cesium rubidium bromide CsRbBr2 in P-6m2, periodic 3/3 multilayer by r2SCAN => density 3.498 g/cm³, mean distance to the nearest neighbour 3.550 Å, lattice constant a 4.875 Å, lattice constant c 26.16 Å, mean distance from Cs to its 6 nearest neighbours 3.619 Å, mean distance from Rb to its 6 nearest neighbours 3.503 Å
SrRh2B2 in Fddd by r2SCAN => density 6.938 g/cm³, mean distance to the nearest neighbour 2.297 Å, lattice constant a 6.032 Å, lattice constant b 9.398 Å, lattice constant c 10.64 Å, mean distance from the Sr site to its 18 nearest neighbours 3.221 Å; vs experimental value: a = 10.672 Å (on the paper's own axes)